[B1WC] monoclinic GeTiO4 (P2/c): computed direct gap E_g,dir = 4.015 eV
[HSE] tetragonal BaZrN2 (P4/nmm): computed direct gap E_g,dir = 2.095 eV [measured: smallest direct gap = 1.99 eV (298 K, diffuse reflectance)]